Simulation summary

| Compound | Symmetry | System | Functional | Calculated minimum vertical band gap [eV] | measured |
|---|---|---|---|---|---|
| BeZnSe$_{2}$ (beryllium zinc selenide) | Pmn2$_{1}$, #31 | - | HSE06 | 3.344 | - |
| ordered Sc$_{0.2}$In$_{0.8}$N | I4/m, #87 | - | PBEsol | 1.265 | - |
| Ga$_{2}$InP$_{2}$Sb (010) surface | Cm, #8 | 8.2 Å thick film | vdW-DF | 1.278 | - |
| Al$_{2}$O$_{3}$ (aluminum oxide) | P2$_{1}$/c, #14 | - | HSE12s | 6.644 | Al2O3 (R-3c): band gap 8.8 eV |
| AuSbSnTe$_{3}$ | P2$_{1}$/m, #11 | - | HISS | 1.140 | - |
| MgAs2 | - | (001) film, about 8 Å thick, with Sb for the outermost As | r²SCAN | 1.329 | - |
| In$_{2}$Te$_{5}$(II) | - | atomically thin sheet, 1-layer | HSE06+D3(BJ) | 1.919 | - |
| SrMgGe (strontium magnesium germanide) | Pnma, #62 | (001) slab, 8.5 Å thick film | r2SCAN+D3(BJ) | 0.191 | - |